First-principles data

With PET-OMAD-S (machine-learned potential), we obtain for KAgC$_2$N$_2$ in R-3m a mean atomic volume of 24 Å3/atom. In experiments on KAgC2N2 (P-31c), the volume is 23.02 Å³/atom (diffraction).
Calculations on Hf2CoCu3Al2 in P3m1 (+1.6% uniaxial strain along [11-20]) with r²SCAN yield a mean atomic volume of 15 Å3/atom.
With r²SCAN, we obtain for NaAgBaFeV$_2$O$_8$ in P3m1 a mean atomic volume of 13 Å3/atom.
With PBEsol, we obtain for VTl2F4 in I4/mmm (-3% biaxial strain in the (110) plane) a mean atomic volume of 16 Å3/atom.
With rev-vdW-DF2, we obtain for ZrSnS$_2$Te$_2$ in P-3m1 a mean atomic volume of 27 Å3/atom.
Calculations on SnSi$_3$O$_8$ in Cmmm with PET-MAD-S 1.6 (machine-learned potential) yield a mean atomic volume of 9 Å3/atom.
Calculations on HfCuIn in P-62m with r²SCAN-L yield a mean atomic volume of 18 Å3/atom.
Calculations on VMo$_3$Se$_6$Te$_2$ in P3m1 with rev-vdW-DF2 yield a mean atomic volume of 22 Å3/atom.
With PET-OMat-S (machine-learned potential), we obtain for CuWO$_3$F$_2$ in P2$_1$/m (P = 16 GPa) a mean atomic volume of 12 Å3/atom.
With SevenNet-0 (machine-learned potential), we obtain for MgHg$_4$S$_2$Se$_3$ in R3m a mean atomic volume of 28 Å3/atom.
Calculations on Pb2MnTe4 in R-3m with r²SCAN+rVV10 yield a mean atomic volume of 32 Å3/atom.
With HSE06+D3, we obtain for H$_8$TiP$_2$F$_6$ in P-3m1 a mean atomic volume of 11 Å3/atom.
With GFN1-xTB (tight binding), we obtain for Rh7Ag in Fm-3m (+1.2% biaxial strain in the (001) plane) a mean atomic volume of 15 Å3/atom.
Calculations on Ba$_4$Pd$_4$Li$_3$CdZn$_4$ in R3m with PBEsol yield a mean atomic volume of 24 Å3/atom.
Calculations on NbTi$_2$SSe$_5$ in P3m1 (under biaxial strain of +2% in the (0001) plane) with rev-vdW-DF2 yield a mean atomic volume of 22 Å3/atom.
With r²SCAN+D3(BJ), we obtain for NbW$_3$S$_4$Te$_4$ in Pm a mean atomic volume of 22 Å3/atom.
With MACE-MPA-0 (machine-learned potential), we obtain for Mn$_5$CoPd$_3$Pt in P4mm a mean atomic volume of 15 Å3/atom.
With EAM (force field), we obtain for CoAu$_5$ in P4/mmm (under biaxial strain of -0.75% in the (001) plane) a mean atomic volume of 16 Å3/atom.
Calculations on Rh$_3$Zn$_2$ in R-3m with optPBE-vdW yield a mean atomic volume of 14 Å3/atom.
Calculations on MoWCoNi$_2$Si$_4$ in C2 with PBEsol yield a mean atomic volume of 14 Å3/atom.
Calculations on HgCd$_3$S$_4$ in R3m with r²SCAN yield a mean atomic volume of 26 Å3/atom.
Calculations on V$_2$Ta$_2$Mo$_3$ in C2/m with r²SCAN yield a mean atomic volume of 16 Å3/atom.
Calculations on HgCu$_5$ in P-62m with HSE06 yield a mean atomic volume of 14 Å3/atom.
Calculations on CaGe$_2$P$_2$ in R-3m (under biaxial strain of -1.6% in the (0001) plane) with r²SCAN yield a mean atomic volume of 20 Å3/atom.
Calculations on Sc$_3$ZnO in Cmcm with r²SCAN yield a mean atomic volume of 17 Å3/atom.
With r²SCAN+rVV10, we obtain for C$_4$H$_{12}$I$_4$N$_2$ in P-1 (P = 3 GPa) a mean atomic volume of 12 Å3/atom. Experimentally, C4H12I4N2 (P-1) at ambient pressure has a volume of 14.74 Å³/atom (295 K, diffraction).
With PBEsol, we obtain for Rb2AgHoF6 in I4/m a mean atomic volume of 18 Å3/atom.
With r²SCAN+D3(BJ), we obtain for SnSeS in P-4m2 a mean atomic volume of 28 Å3/atom.
Calculations on Ge$_7$C in Pmm2 with PET-OMat-S (machine-learned potential) yield a mean atomic volume of 20 Å3/atom.
With HISS, we obtain for CaLaNi$_2$Pb$_2$ in P-3m1 a mean atomic volume of 23 Å3/atom.
Calculations on γ-gallium selenide (P = 3 GPa) with r²SCAN+D3(BJ) yield a mean atomic volume of 23 Å3/atom. Experiment gives GaSe (P63/mmc) at ambient pressure a volume of 24.13 Å³/atom (diffraction).
With r²SCAN, we obtain for Zn$_2$HgTe$_3$ in P1 (ε_[001] = -2.4%, uniaxial) a mean atomic volume of 28 Å3/atom.